Computed values

Formula	Symmetry	expt.	Method	Volume [Å³ per atom]
OsOCl4	#87	-	r²SCAN+rVV10	21.6
chromium(III) sulphate	#14	Cr2(SO4)3 (R-3): volume = 12.30 Å³/atom (diffraction)	r²SCAN+U	11.8
La8NiIr5	#82	-	r2SCAN	25.9
ScMo2O7F	#13	-	r2SCAN	13.1
WPd2Pt3	#10	-	r2SCAN	15.1
Nb12RuAl3	#47	-	r2SCAN	17.3
Ca4NiAg	#15	-	r2SCAN	29.3
Sr3Al2Si4	#12	-	r2SCAN	23.7
Sr2RhPtGa4	#38	-	r2SCAN	21.5
Gd3WO6(BO3)	P63	-	r2SCAN	12.2
Mg3Ag2	I4/mmm	-	r2SCAN	18.8
Mo2Ni3Si	#38	-	r2SCAN	12.0
YCoGe	#129	-	r2SCAN	18.6
TiIr6Zn5	#65	-	r2SCAN	13.7
PdPtCu2	#65	-	r2SCAN	13.3
Er2Mo3O10(SeO3)2·H2O	#11	volume = 12.89 Å³/atom (293 K, diffraction)	r2SCAN	12.9